According to Slack's formula on r2SCAN+rVV10's elastic constants, K2Te7 (space group R-3) has a Slack-model lattice thermal conductivity κL at 300 K of 0.7 W m⁻¹ K⁻¹.
At the the Wannier-Mott model (on r2SCAN's masses and permittivity) level, vacancy-ordered double perovskite Cs2PtBr6 (space group Fm-3m) shows an Eb (Wannier-Mott) of 0.420 eV and an a_exc (Wannier-Mott) of 4.5 Å.
At the r2SCAN+rVV10 level, V8O7F2 (space group R-3m) shows a magnetic moment of 0.00 μ_B/atom.
According to DFT-r2SCAN, NaLi2Tl3F12 (space group P3) has a cell volume per atom of 11.2 A^3/atom.
At the r2SCAN+rVV10 level, Cs2CuHgCl6 (space group P42/mnm) shows a largest atomic magnetic moment of 0.54 μB, a μ_0M_s of 0.00 T and a ferromagnetic stabilization energy relative to the lowest competing magnetic order of -2 meV per magnetic atom.
According to DFT-r2SCAN, CrAlSi2 (space group P42/mnm) has a magnetic moment of 0.00 μ_B/atom.
At the DFT-PBE level, CrNiP (space group Pnma) shows a magnetic moment of 0.00 μ_B/atom. When it is measured, the saturation moment per atom is 0.272 μB (polycrystal, 4.2 K, SQUID magnetometry).
At the DFT-HSE06 level, RuP3 (space group P-1) shows a magnetic moment of 0.00 μ_B/atom.
According to DFT-r2SCAN, ScNiB2 (space group Pnma) (spin-unpolarized) has a formation energy of -0.64 eV per atom.
At the r2SCAN+rVV10 level, TcTe2Cl12 (space group R-3m) shows a D_calc of 2.13 g/cm³, an energy relative to competing phases of 45 meV/atom and a cohesive energy of the solid of 2.66 eV per atom.
According to DFT-r2SCAN, NdZr2Mn6Si6 (space group I4/mmm) has a D_calc of 6.02 g/cm³, an energy relative to competing phases of 38 meV/atom and a density of states at the Fermi level of 0.37 per eV per atom.
According to r2SCAN+rVV10, YMn2O5(OH) (space group P21) has a magnetic moment of 0.00 μ_B/atom.
At the an optimally tuned hybrid with spin-orbit coupling level, tetragonal lead(II) tungstate shows a calculated bandgap of 4.83 eV. Experimentally, it has a band gap of 3.9 eV (scheelite).
At the HSEsol level, RbLi2PS4 (space group I-42m) shows a calculated bandgap of 3.45 eV.
At the DFT-r2SCAN level, LaYO3 (lanthanum yttriate) (space group R3c) shows a cell volume per atom of 15.7 A^3/atom.
According to DFT-HSE06, rhombohedral PbNb2O6 (space group R3m) has a calculated direct band gap of 4.15 eV, a calculated Eg^SOC of 4.07 eV, a D_calc of 6.50 g/cm³ and an energy relative to competing phases of -6 meV/atom. Experimentally, PbNb2O6 (R3m) has a density of 6.48 g/cm³ (changbaiite).
According to DFT-r2SCAN, SrMg2NiAs2 (space group P2/c) (spin-unpolarized) has a cell volume per atom of 20.7 A^3/atom.
According to DFT-r2SCAN, VOF (vanadium(III) oxyfluoride) (space group Pnma) has a D_calc of 4.03 g/cm³, an energy relative to competing phases of 27 meV/atom and a cohesive energy of the solid of 5.74 eV per atom. Experiment gives VOF (rutile, P42/mnm) a density of 4.46 g/cm³ (directly observed density).
At the r2SCAN+rVV10 level, IrOF4 (space group C2221) shows a ferromagnetic stabilization energy relative to the lowest competing magnetic order of -150 meV per magnetic atom.
According to DFT-r2SCAN, ScZrC2 (space group R-3m) has a D_calc of 5.13 g/cm³, an energy relative to competing phases of 138 meV/atom, a cohesive energy of the solid of 6.90 eV per atom and a density of states at the Fermi level of 0.48 per eV per atom.
According to DFT-r2SCAN, Ca2PtZn (space group Pmn21) has a magnetic moment of 0.00 μ_B/atom.
At the DFT-r2SCAN level, ScAl (space group P4/mmm) shows a D_calc of 3.09 g/cm³, an energy relative to competing phases of 6 meV/atom, a cohesive energy of the solid of 4.28 eV per atom and a density of states at the Fermi level of 0.53 per eV per atom.
At the DFT-r2SCAN level, LaPaOF5 (space group Amm2) shows a formation energy of -4.22 eV per atom.
At the DFT-r2SCAN level, perovskite CaTcO3 shows a D_calc of 5.33 g/cm³, an energy relative to competing phases of -56 meV/atom and a cohesive energy of the solid of 5.81 eV per atom.